Crystal & Symmetry & Case & Method & Average volume per atom [Å3/atom] & experimental value \\
\hline
zinc-blende CdS & F-43m & at 2 GPa & SCAN & 24.3 & CdS (F-43m) at ambient pressure: volume 24.81 Å³/atom (diffraction) \\
trigonal CMoNNb & P3m1 & - & SevenNet-0 (machine-learned potential) & 10.9 & - \\